DFT results

compound; symmetry; measured; method; result
tetragonal BeCaFP; No. 129; -; r²SCAN; "gap slope with pressure -8.3 meV/GPa; calculated gap slope with log volume 0.66 eV; calculated least direct gap slope with log volume 0.66 eV; hydrostatic bulk modulus 79.7 GPa"
Zr3Ni4Bi2Sb2; I-42m; -; r²SCAN; "gap slope with pressure -1.5 meV/GPa; calculated gap slope with log volume 0.17 eV; calculated least direct gap slope with log volume -0.13 eV; hydrostatic bulk modulus 111 GPa"
monoclinic β-molybdenum trioxide; -; -; r²SCAN; "gap slope with pressure 123 meV/GPa; calculated gap slope with log volume -3.11 eV; calculated least direct gap slope with log volume -3.11 eV; hydrostatic bulk modulus 25.2 GPa"
orthorhombic S5Sr2TiZn; No. 36; -; r²SCAN; "gap slope with pressure -14.4 meV/GPa; calculated gap slope with log volume 0.76 eV; calculated least direct gap slope with log volume 0.66 eV; hydrostatic bulk modulus 52.7 GPa"
BaSiSe3; C2/m; -; r²SCAN+rVV10; "gap slope with pressure -64.4 meV/GPa; calculated gap slope with log volume 1.98 eV; calculated least direct gap slope with log volume 3.30 eV; hydrostatic bulk modulus 30.7 GPa"
monoclinic F6In2V; No. 14; -; r²SCAN+U; "gap slope with pressure -63.6 meV/GPa; calculated gap slope with log volume 1.12 eV; calculated least direct gap slope with log volume 0.96 eV; log moment slope with log volume 0.07; hydrostatic bulk modulus 17.7 GPa"
triclinic C7H5NO5; No. 2; -; r²SCAN+rVV10; "gap slope with pressure -130 meV/GPa; calculated gap slope with log volume 2.06 eV; calculated least direct gap slope with log volume 2.12 eV; hydrostatic bulk modulus 15.8 GPa"
Rb2MnBr4; I4/mmm; -; r²SCAN+U+rVV10; "gap slope with pressure 100 meV/GPa; calculated gap slope with log volume -2.10 eV; calculated least direct gap slope with log volume -0.16 eV; log moment slope with log volume 0.09; hydrostatic bulk modulus 21.0 GPa"
monoclinic Ba3Fe2O8; No. 12; -; r²SCAN+U; "gap slope with pressure -9.6 meV/GPa; calculated gap slope with log volume 0.70 eV; calculated least direct gap slope with log volume 0.10 eV; log moment slope with log volume 0.16; hydrostatic bulk modulus 73.8 GPa"
monoclinic bismuth oxide; No. 14; Bi2O3 (alpha, monoclinic, P21/c): bulk modulus = 85.4 GPa (powder, 300 K, high-pressure synchrotron XRD); r²SCAN; "gap slope with pressure 12.2 meV/GPa; calculated gap slope with log volume -0.42 eV; calculated least direct gap slope with log volume -0.66 eV; hydrostatic bulk modulus 34.5 GPa"
Fe2SiO4; R-3; Fe2SiO4 (γ, spinel, Fd-3m): bulk modulus = 202 GPa (isothermal, K' fitted simultaneously, hydrostatic compression X-ray diffraction); r²SCAN+U; "gap slope with pressure -6.4 meV/GPa; calculated gap slope with log volume 1.29 eV; calculated least direct gap slope with log volume 0.84 eV; log moment slope with log volume 0.05; hydrostatic bulk modulus 200 GPa"
CsGa3S5; P21/c; -; r²SCAN+rVV10; "gap slope with pressure 78.1 meV/GPa; calculated gap slope with log volume -1.80 eV; calculated least direct gap slope with log volume -1.85 eV; hydrostatic bulk modulus 23.0 GPa"